Formula; Symmetry; System; Functional; Remark; Result; experiment
cubic Bi1 Fe1 O6 Sr2; Fm-3m; -; PBEsol; "not the ground state; doubtful"; "density of states within about 0.2 eV of the Fermi energy 0.236 states/eV per atom; DOS spin polarization near E_F -82.45 %"; -
hexagonal Se2 Ta1 Te2 W1; P-6m2; -; PBE; -; density of states within about 0.2 eV of the Fermi energy 0.540 states/eV per atom; -
LaMn2Ge2; I4/mmm; -; rSCAN; -; "density of states within about 0.2 eV of the Fermi energy 0.769 states/eV per atom; DOS spin polarization near E_F -9.43 %; max. atomic spin moment m_s 3.319 Bohr magnetons"; ordered moment = 3.13 μB (for Mn, roughly, the total of in-plane spiral and ferromagnetic components, at 28 K, by neutron diffraction, on a powder)
Cr2SSe; P4mm; on the lattice of Fe2SSe; LDA; -; "density of states within about 0.2 eV of the Fermi energy 0.918 states/eV per atom; average v_F 2.371 10⁵ m/s; DOS spin polarization near E_F 44.82 %; max. atomic spin moment m_s 0.428 Bohr magnetons"; -
tetragonal Fe6 Mn1 Pd1 Pt2; P4mm; -; PBE; -; "density of states within about 0.2 eV of the Fermi energy 0.850 states/eV per atom; DOS spin polarization near E_F -12.35 %; max. atomic spin moment m_s 2.909 Bohr magnetons"; -
tetragonal C1 Ca2 La1 P1; P4mm; (001) in-plane biaxial strain of +0.75%; rev-vdW-DF2; -; density of states within about 0.2 eV of the Fermi energy 0.095 states/eV per atom; -
hexagonal Se2 Zn1; P6_3/mmc; -; PBE+D3(BJ); doubtful; density of states within about 0.2 eV of the Fermi energy 0.706 states/eV per atom; -
NaCl-type YBi; -; -; optB86b-vdW; -; "density of states within about 0.2 eV of the Fermi energy 0.150 states/eV per atom; average v_F 7.225 10⁵ m/s; G_H 32.40 GPa; aggregate Young's modulus Y (VRH) 81.89 GPa; stiffness matrix element C11 143.3 GPa; stiffness matrix element C12 14.99 GPa"; -
cubic Fe1 La1 O3; Pm-3m; at the lattice parameters of LaAlO3; r²SCAN; -; "density of states within about 0.2 eV of the Fermi energy 0.328 states/eV per atom; DOS spin polarization near E_F -41.76 %; max. atomic spin moment m_s 3.351 Bohr magnetons"; unstrained Fe1 La1 O3 (Pnma): ordered moment = 3.77 μB (powder, for Fe, time-of-flight neutron diffraction)
Pt2 Se6 V1; -; two-dimensional (2D) nanosheet; PBE; -; "density of states within about 0.2 eV of the Fermi energy 0.567 states/eV per atom; DOS spin polarization near E_F 78.54 %; max. atomic spin moment m_s 1.208 Bohr magnetons"; -
cubic Ca1 La1 Ni2 S6; Fm-3m; -; PBE; -; density of states within about 0.2 eV of the Fermi energy 0.671 states/eV per atom; -
Ruddlesden-Popper Sr2MnO4; -; -; PBEsol; doubtful; "density of states within about 0.2 eV of the Fermi energy 0.087 states/eV per atom; DOS spin polarization near E_F 98.48 %"; -
tetragonal Li1 O1; P4_2/mmc; -; r²SCAN; -; "density of states within about 0.2 eV of the Fermi energy 0.364 states/eV per atom; average v_F 4.181 10⁵ m/s"; -
tetragonal C1 Hf2 N2 Ti1; I4mm; -; PBEsol; -; density of states within about 0.2 eV of the Fermi energy 0.315 states/eV per atom; -
VW2; Fmmm; +1.6% biaxial strain in the (001) plane, other dimensions held; PBEsol; -; "density of states within about 0.2 eV of the Fermi energy 0.570 states/eV per atom; average v_F 6.035 10⁵ m/s; energy relative to the unstrained structure 14.93 meV atom⁻¹; average in-plane stress (tensile positive) 9.621 GPa"; -
rhombohedral Cu3 Ru2; R-3m; (0001) in-plane biaxial strain of -0.5%; PBE; -; density of states within about 0.2 eV of the Fermi energy 0.766 states/eV per atom; -
trigonal Co1 Cr1 Se1 Te1; P3m1; -; PBEsol; -; "density of states within about 0.2 eV of the Fermi energy 0.590 states/eV per atom; average v_F 2.541 10⁵ m/s; DOS spin polarization near E_F 3.72 %; max. atomic spin moment m_s 3.072 Bohr magnetons"; -
monoclinic Ni3 Sn4; C2/m; (001) in-plane biaxial strain of -0.5%; PBEsol; -; "density of states within about 0.2 eV of the Fermi energy 0.401 states/eV per atom; energy relative to the unstrained structure 0.554 meV atom⁻¹; average in-plane stress (tensile positive) -0.960 GPa"; -
Zr2CSn MAX phase; P63/mmc; -; rev-vdW-DF2; -; density of states within about 0.2 eV of the Fermi energy 0.397 states/eV per atom; -
CoMn; R-3m; -; PBEsol; doubtful; "density of states within about 0.2 eV of the Fermi energy 1.684 states/eV per atom; average v_F 3.188 10⁵ m/s; max. atomic spin moment m_s 0.000 Bohr magnetons"; -
tetragonal Al1 Sb1; I-4m2; -; PBE; -; "density of states within about 0.2 eV of the Fermi energy 0.399 states/eV per atom; average v_F 11.35 10⁵ m/s; energy relative to zinc blende 255.1 meV atom⁻¹"; -
1T-PtSe2; -; -; SCAN; -; density of states within about 0.2 eV of the Fermi energy 0.156 states/eV per atom; -
hexagonal Cu1 Ti1; P-6m2; at 7.5 gigapascals; revPBE; -; "density of states within about 0.2 eV of the Fermi energy 1.132 states/eV per atom; average v_F 2.803 10⁵ m/s"; -
ZrVN2; Pmm2; -; r²SCAN; -; "density of states within about 0.2 eV of the Fermi energy 0.421 states/eV per atom; average v_F 2.625 10⁵ m/s; DOS spin polarization near E_F -75.31 %; max. atomic spin moment m_s 0.630 Bohr magnetons"; -